Simulation summary

crystal; space group; case; method; remark; result; measured
cubic rhenium trioxide; -; under biaxial strain of +2.4% in the (001) plane; GGA-PBEsol; -; "mean carrier speed at the Fermi energy 8.365 10⁵ m/s; ħω_p (directional average) 5.590 eV; ħω_p,ab 5.531 eV; free-carrier plasma energy in the c direction 5.706 eV; (ρλ)_avg over directions 13.42 10⁻¹⁶ Ω m²; resistivity–mean free path product in the basal plane 13.45 10⁻¹⁶ Ω m²"; "ReO3 (Pm-3m): plasma energy 5.5 eV (by Drude analysis of optical data, on a bulk sample); unstrained ReO3 (Pm-3m): plasma energy 5.5 eV"
B32 LiGa; -; -; vdW-DF2; -; mean carrier speed at the Fermi energy 8.257 10⁵ m/s; -
L12 Ni3Ge; Pm-3m; +2.4% uniaxial strain along [111], other dimensions held; DFT-LDA; -; mean carrier speed at the Fermi energy 1.616 10⁵ m/s; -
L12 Pd₃Ti; -; -; rSCAN; -; mean carrier speed at the Fermi energy 2.657 10⁵ m/s; -
AuCu3-type YIn3; Pm-3m; -1.5% biaxial strain in the (001) plane; GGA-PBEsol; doubtful; mean carrier speed at the Fermi energy 7.035 10⁵ m/s; -
TiCd intermetallic; P4/nmm, No. 129; -; r2SCAN meta-GGA; doubtful; mean carrier speed at the Fermi energy 3.868 10⁵ m/s; -
In2NSb; R3m; on the lattice of In2NAs; GGA-PBEsol; doubtful; mean carrier speed at the Fermi energy 4.955 10⁵ m/s; -
α-magnesium; -; -; DFT-LDA; doubtful; mean carrier speed at the Fermi energy 9.279 10⁵ m/s; -